DFT results

At the rVV10 level, Ti2ZrVSe8 (space group P-3m1) shows a density of 5.250 g/cm³, a mean distance to the nearest neighbour of 2.609 Å, a lattice constant a of 3.620 Å, a lattice constant c of 24.24 Å and a mean distance from the Ti site to its 6 nearest neighbours of 2.592 Å. At the DFT (PBEsol) level, orthorhombic Hf$_{2}$Si$_{4}$TiZr (space group Pmm2, No. 25) shows a density of 7.601 g/cm³, a mean distance to the nearest neighbour of 2.664 Å, a lattice constant a of 3.781 Å, a lattice constant b of 7.548 Å, a lattice constant c of 4.658 Å and a mean distance from the Hf site to its first shell of neighbours of 2.860 Å. When InP (F-43m) is measured, the density is 4.79 g/cm³ (300 K). When InP (P63mc) is measured, a = 4.142, c = 6.801 Å (nanostructure, X-ray diffraction). According to DFT (PBE), wurtzite InP (space group P63mc) has a density of 4.595 g/cm³, a mean distance to the nearest neighbour of 2.575 Å, a lattice constant a of 4.201 Å, a lattice constant c of 6.893 Å and a mean distance from the P site to its 4 nearest neighbours of 2.577 Å. According to DFT (PBE), HfZrN2 (space group P-6m2) has a density of 10.38 g/cm³, a mean distance to the nearest neighbour of 2.278 Å, a lattice constant a of 3.171 Å and a lattice constant c of 21.88 Å. When CuInO2 (R-3m) is measured, a = 3.292, c = 17.388 Å (diffraction). According to DFT (PBEsol), delafossite CuInO2 (space group R-3m) has a density of 6.399 g/cm³, a mean distance to the nearest neighbour of 1.922 Å, a lattice constant a of 3.299 Å, a lattice constant c of 17.37 Å and a mean distance from the In site to its 6 nearest neighbours of 2.179 Å. When unstrained Sn (grey, cubic, Fd-3m) is measured, the density is 5.8 g/cm³ (298 K). According to DFT (PBE), alpha-Sn (space group Fd-3m) (+0.8% uniaxial strain along [001]) has a density of 5.333 g/cm³, a mean distance to the nearest neighbour of 2.885 Å, a shortest distance from Sn to its first shell of neighbours of 2.885 Å, a longest distance from Sn to its first shell of neighbours of 2.885 Å and a mean transverse strain of -0.265 %. At the r2SCAN meta-GGA level, cubic Au$_{2}$TlY (space group Fm$\bar{3}$m, No. 225) shows a density of 13.06 g/cm³, a mean distance to the nearest neighbour of 3.050 Å, a lattice constant a of 7.044 Å and a mean distance from the Tl site to its 8 nearest neighbours of 3.050 Å. At the PBE+D3(BJ) level, orthorhombic AlGa$_{3}$N$_{4}$ (space group Pmm2, No. 25) shows a density of 4.812 g/cm³, a mean distance to the nearest neighbour of 1.842 Å, a lattice constant a of 3.205 Å, a lattice constant b of 5.669 Å, a lattice constant c of 5.549 Å and a mean distance from the Ga site to its 3 nearest neighbours of 1.859 Å. Experiment gives Be12Cr (I4/mmm) a density of 2.437 g/cm³ (X-ray density) and a = 7.234, c = 4.176 Å (ThMn12 type). At the DFT (PBEsol) level, tetragonal Be$_{12}$Cr (space group I4/mmm, No. 139) shows a density of 2.492 g/cm³, a mean distance to the nearest neighbour of 2.143 Å, a lattice constant a of 7.201 Å, a lattice constant c of 4.115 Å and a mean distance from the Cr site to its 20 nearest neighbours of 2.622 Å. As measured, SrO (Fm-3m) has a density of 5.02 g/cm³ and a = 5.15 Å (rock salt). According to DFT (PBEsol), rock-salt SrO (space group Fm-3m) has a density of 5.085 g/cm³, a mean distance to the nearest neighbour of 2.567 Å, a lattice constant a of 5.134 Å and a mean distance from the O site to its 6 nearest neighbours of 2.567 Å. According to DFT (PBE), orthorhombic CNTa$_{2}$ (space group Imm2, No. 44) has a density of 14.32 g/cm³, a mean distance to the nearest neighbour of 2.235 Å, a lattice constant a of 3.004 Å, a lattice constant b of 5.763 Å, a lattice constant c of 5.195 Å and a mean distance from the Ta site to its 6 nearest neighbours of 2.254 Å. At the PBE+D3(BJ) level, Zn3Sn5O8 (space group P4mm) shows a density of 5.630 g/cm³, a mean distance to the nearest neighbour of 2.144 Å, a lattice constant a of 3.889 Å, a lattice constant c of 17.89 Å and a mean distance from the Zn site to its 4 nearest neighbours of 2.007 Å. According to r2SCAN meta-GGA, orthorhombic O$_{4}$ScTa (space group Cmmm, No. 65) has a density of 6.714 g/cm³, a mean distance to the nearest neighbour of 2.000 Å, a lattice constant a of 6.675 Å, a lattice constant b of 6.870 Å, a lattice constant c of 3.127 Å and a mean distance from the Sc site to its 6 nearest neighbours of 2.108 Å. According to DFT (PBEsol), orthorhombic CdS$_{4}$Zn$_{3}$ (space group Amm2, No. 38) has a density of 4.185 g/cm³, a mean distance to the nearest neighbour of 2.336 Å, a lattice constant a of 3.878 Å, a lattice constant b of 9.303 Å, a lattice constant c of 9.609 Å and a mean distance from the S site to its 4 nearest neighbours of 2.381 Å. Experiment gives ZrOS (P213) a density of 4.87 g/cm³ (cubic). According to DFT (PBEsol), ZrOS (space group P213) has a density of 5.080 g/cm³. According to DFT (PBEsol), Co2PtNi5 (space group P4/mmm) has a density of 11.36 g/cm³, a mean distance to the nearest neighbour of 2.462 Å, a lattice constant a of 5.019 Å, a lattice constant c of 3.519 Å and a mean distance from the Co site to its 12 nearest neighbours of 2.503 Å.